Simulation summary

Sn<sub>3</sub>HfS<sub>8</sub> (C2/m) / r2SCAN+D3(BJ) / electron effective mass m* 0.47 m_0
AlAg<sub>2</sub>Li (Fm-3m) / RPBE / near-Fermi-level density of states (DOS, window half-width ≈ 0.2 eV) 0.269 states/eV per atom / average Fermi velocity 12.21 10⁵ m/s
VRuCN (P3m1) / DFT-r2SCAN / near-Fermi-level density of states (DOS, window half-width ≈ 0.2 eV) 0.494 states/eV per atom
Al2O3 (R3m), -1.5% uniaxial strain along [11-20] / DFT-PBE / energy relative to the unstrained structure 1.712 meV per atom / uniaxial stress σ (positive in tension) -3.797 GPa
In2SeS (P-6m2) / PBEsol+D3(BJ) (remark: doubtful: it includes the strain energy of another functional's geometry) / formation enthalpy -0.50 eV per atom
Ti<sub>3</sub>ZrSi<sub>3</sub>Ge (Pm) / DFT-PBEsol / mean atomic volume 15.5 Å3/atom
Ge5Si9 (Cm), +2.4% shear strain between [001] and [010] / PET-MAD-S 1.6 (machine-learned potential) / energy relative to the unstrained structure 2.468 meV per atom / shearing stress 1.480 GPa
Y<sub>2</sub>O<sub>3</sub> (P2<sub>1</sub>/m) / DFT-PBE / formation enthalpy -3.52 eV per atom [measured: Y2O3 (C): formation enthalpy = -1905.3 kJ/mol (298 K)]
PdCo<sub>5</sub> (Amm2) / PET-OMat-S (machine-learned potential) / formation enthalpy 0.04 eV per atom
CaC2-type BaO<sub>2</sub>, (100)-plane biaxial strain: -0.8% / PBE0@PBE / theoretical minimum direct band gap 4.618 eV
Sn4S7Te (R3m), -1% biaxial strain in the (0001) plane / SevenNet-l3i5 (machine-learned potential) / energy relative to the unstrained structure 1.035 meV per atom / mean in-plane stress σ<sub>∥</sub> (positive = tensile) -0.650 GPa
LuYO3 (P3m1) / MACE-MPA-0 (machine-learned potential) / elastic modulus C<sub>44</sub> 83.48 GPa / Poisson's ratio (Voigt–Reuss–Hill average) 0.357 / polycrystalline longitudinal elastic wave velocity v<sub>l</sub> 5.315 km s⁻¹ / polycrystalline transverse sound velocity 2.505 km s⁻¹ / θ<sub>D</sub> from the mean sound velocity 354.6 K
Ge<sub>2</sub>BiSb<sub>3</sub>Te<sub>8</sub> (Cm), under uniaxial strain of -3% in the [010] direction / DFT-r2SCAN / theoretical energy gap 0.00 eV
Mn<sub>2</sub>Ti<sub>7</sub>Na<sub>2</sub>O<sub>19</sub> (C2/m) / DFT-r2SCAN / net spin moment 0.00 μ_B/atom
Cd<sub>2</sub>SSe (P3m1), (11-20)-plane biaxial strain: -1.5% / DFT-PBEsol / perpendicular strain ε<sub>⊥</sub> along the (11-20) normal 1.768 %
ZrHfS<sub>4</sub> (P-3m1), cell parameters taken from HfTiS<sub>4</sub> / DFT-HSE06 / theoretical minimum direct band gap 2.133 eV
MoWS<sub>2</sub>Se<sub>2</sub> (P3m1), (0001)-plane biaxial strain: +2% / DFT (LDA) / theoretical minimum direct band gap 1.239 eV [measured: MoWS2Se2 (alloy, P63/mmc): optical gap = 1.74 eV (nanostructure, UV-Vis absorbance)]
bct Sn (I4/mmm) / revPBE / elastic modulus C<sub>13</sub> 40.61 GPa / elastic modulus C<sub>33</sub> 59.46 GPa / elastic modulus C<sub>44</sub> 11.53 GPa / Poisson's ratio (Voigt–Reuss–Hill average) 0.393 / polycrystalline longitudinal elastic wave velocity v<sub>l</sub> 2.917 km s⁻¹ / polycrystalline transverse sound velocity 1.227 km s⁻¹ [measured: Sn (I41/amd): longitudinal speed of sound = 3300 m/s (293 K), transverse speed of sound = 1.67 km/s (293 K, isotropic solid); Sn (β (white), I41/amd): Poisson's ratio = 0.332]
NiRu (P3m1) / DFT-PBE / a 2.634 Å / cell parameter along the c axis 12.55 Å / density ρ 10.56 g/cm3 / ⟨d<sub>NN</sub>⟩ 2.565 Å / shortest Ru nearest-neighbor distance 2.559 Å
Zr3TiO8 (Amm2) / DFT-PBEsol (remark: doubtful: it includes the strain energy of another functional's geometry) / formation enthalpy -3.38 eV per atom
Heusler SnCoCu<sub>2</sub> / DFT (LDA) (remark: not the ground state) / net spin moment 0.12 μ_B/atom
SnGeSeTe, isolated sheet, uniaxially strained in-plane by +1.6%, normal to a shortest lattice vector, remaining dimensions unchanged / PET-MAD-S 1.6 (machine-learned potential) (remark: doubtful: it relaxed to a cell whose proportions differ from the given one's by over 8%) / energy relative to the unstrained structure 0.888 meV per atom / 2D uniaxial stress σ (positive in tension) 0.275 N/m
ZrN (P63/mmc), -1% biaxial strain in the (0001) plane / DFT-PBE / perpendicular strain ε<sub>⊥</sub> along the (0001) normal 0.477 %
rhombohedral TiBaO<sub>3</sub>, (0001)-plane biaxial strain: +3% / WC / electron effective mass m* 2.20 m_0 [measured: TiBaO3 (P4mm): electron mass = 6.5 m_e (n-type)]
TaTiC<sub>2</sub> (P4/mmm), cell parameters taken from VTaC<sub>2</sub> / DFT-PBEsol (remark: without LO-TO splitting) / highest phonon wavenumber at q = 0 (without LO–TO splitting) 693 1/cm
ScRbOSe (Pmm2) / MACE-MPA-0 (machine-learned potential) (remark: doubtful: it relaxed to a cell whose proportions differ from the given one's by over 8%) / formation enthalpy -1.99 eV per atom
CuNa<sub>2</sub>LiTe<sub>2</sub> (P-6m2) / DFT (LDA) (remark: doubtful: it includes the strain energy of another functional's geometry) / formation enthalpy -0.67 eV per atom
VHfO<sub>4</sub> (P-4m2) / MACE-MPA-0 (machine-learned potential) / mean atomic volume 10.5 Å3/atom
Ag2FBr (Amm2), at 4 GPa / DFT-PBEsol / longest F bond length in the first coordination shell 3.069 Å / ΔV/V<sub>0</sub> -9.679 %
Nb<sub>2</sub>LiNaO<sub>6</sub> (R3), (0001)-plane biaxial strain: -3.6% / DFT-PBEsol (remark: doubtful: the result may have an error that comes from the set-up or the analysis) / electron effective mass m* 1.53 m_0
Al<sub>2</sub>PAs (R3m) / DFT-PBEsol / ε<sub>s</sub> 11.0
In<sub>3</sub>AlAs<sub>4</sub> (P-43m) / DFT-r2SCAN / lowest q = 0 optical phonon frequency ν<sub>opt</sub> (minus sign if imaginary) 54.27 1/cm